Calculated properties

1. cadmium tin oxide CdSnO3 (R32): PBE0@PBE theoretical band gap Eg 2.72 eV [experiment: CdSnO3 (perovskite): band gap = 3.0 eV]
2. TiMo3CN3 (P3m1), (11-20) biaxial strain, ε = -0.75%: r²SCAN cell length a 2.868 angstrom, length of lattice vector c 22.30 angstrom, crystallographic density Dx 8.102 g cm⁻³, average nearest-neighbor distance 2.138 angstrom, shortest bond length from C to its first coordination sphere 2.138 angstrom, longest C bond length in the first coordination shell 2.187 angstrom
3. Hf3SSe5 (R3), -0.5% biaxial strain in the (0001) plane: r²SCAN+D3(BJ) ε⊥ (normal to the (0001) plane) 0.230 %
4. Ga-Bi compound GaBi (F-43m), lattice fixed to that of GaSb: HSE06+D3(BJ) theoretical band gap Eg 0.00 eV
5. KBr (Pm-3m), at 2 GPa: DFT-LDA volume 26.3 Å^3/atom [experiment: KBr (Fm-3m) at ambient pressure: volume = 35.69 Å³/atom (diffraction)]
6. InAlSeTe (P3m1): rev-vdW-DF2 (remark: doubtful) length of lattice vector c 17.12 angstrom
7. In4SbAs3 (P-43m): r²SCAN K0 53 GPa
8. Zr2GeSiO8 (P3), -0.75% uniaxial strain along [11-20]: GGA-PBEsol cell length a 5.861 angstrom, length of lattice vector c 9.694 angstrom, crystallographic density Dx 2.380 g cm⁻³, average nearest-neighbor distance 1.728 angstrom, shortest bond length from Ge to its first coordination sphere 1.740 angstrom, longest Ge bond length in the first coordination shell 1.742 angstrom
9. Na-In-Hg-Pb compound Na8InHg3Pb4 (P-6m2): PBEsol+D3(BJ) mean density of states in a window of roughly ±0.4 eV centred on EF 0.302 states/eV per atom
10. α-PbO (P4/nmm), +0.75% biaxial strain in the (001) plane: DFT-LDA frequency of the lowest Γ-point optical mode (negative values denote imaginary frequencies) 86.03 cm⁻¹
11. Ti2CrCN2 (P-3m1), (11-20) biaxial strain, ε = -0.75%: GGA-PBEsol cell length a 2.976 angstrom, length of lattice vector c 7.080 angstrom, crystallographic density Dx 5.708 g cm⁻³, average nearest-neighbor distance 2.069 angstrom, shortest bond length from N to its first coordination sphere 2.037 angstrom, longest N bond length in the first coordination shell 2.110 angstrom
12. Pt2Ru2GeSi3 (Pm), (001) biaxial strain, ε = -3%: GGA-PBE (remark: doubtful: the gap is so narrow that the bands may be crossed or inverted) theoretical band gap Eg 0.03 eV
13. titanium nickel silicide Ti7NiSi8 (Cm), (100) biaxial strain, ε = +0.8%: GGA-PBEsol mean density of states in a window of roughly ±0.4 eV centred on EF 0.520 states/eV per atom, total energy per atom referenced to zero strain 1.386 meV atom⁻¹, average of the two in-plane principal stresses (tension taken as positive) 2.140 GPa
14. cadmium mercury sulfide CdHgS2 (R3m): r²SCAN formation energy -0.52 eV/atom
15. PbZn2S2Se (P3m1): GGA-PBE theoretical direct band gap 1.413 eV
16. Al2AsSb (R3m): SevenNet-l3i5 (machine-learned potential) C44 20.91 GPa
17. delta-VN: BLYP volume 9.1 Å^3/atom [experiment: volume = 8.77 Å³/atom (diffraction)]
18. Zn5In (R32): PET-OMAD-S (machine-learned potential) frequency of the lowest Γ-point optical mode (negative values denote imaginary frequencies) 38.81 cm⁻¹
19. SnSiO4 (P-421m): GGA-PBEsol shear modulus (VRH average) 128.9 GPa, Young's modulus (Voigt–Reuss–Hill average) 325.5 GPa, C11 297.4 GPa, C12 166.8 GPa, C13 160.6 GPa
20. ScInGaN3 (Imm2), +2.4% biaxial strain in the (001) plane: GGA-PBEsol cell length a 3.458 angstrom, unit cell dimension b 3.470 angstrom, length of lattice vector c 13.82 angstrom, crystallographic density Dx 5.438 g cm⁻³, average nearest-neighbor distance 2.055 angstrom, shortest bond length from Ga to its first coordination sphere 2.002 angstrom
21. gallium aluminum oxide GaAlO3 (Cm), (001) biaxial strain, ε = -1%: GGA-PBEsol cell length a 11.92 angstrom, unit cell dimension b 2.954 angstrom, length of lattice vector c 5.772 angstrom, crystallographic density Dx 4.872 g cm⁻³, average nearest-neighbor distance 1.823 angstrom, shortest bond length from Ga to its first coordination sphere 1.818 angstrom
22. copper manganese antimonide CuMnSb (I-4m2): AM05 mean density of states in a window of roughly ±0.4 eV centred on EF 0.358 states/eV per atom, maximum atom-resolved spin moment 4.005 Bohr magnetons [experiment: CuMnSb (F-43m): ordered moment = 3.8 μB (single crystal, for Mn, single-crystal neutron diffraction at low temperature)]
23. Ru-Ir-Ag-Cu compound RuIrAgCu (P3m1): GGA-PBE cell length a 2.740 angstrom, length of lattice vector c 8.996 angstrom, crystallographic density Dx 13.20 g cm⁻³, average nearest-neighbor distance 2.660 angstrom
24. SiI4 (P-43m): r²SCAN+D3(BJ) theoretical band gap Eg 2.17 eV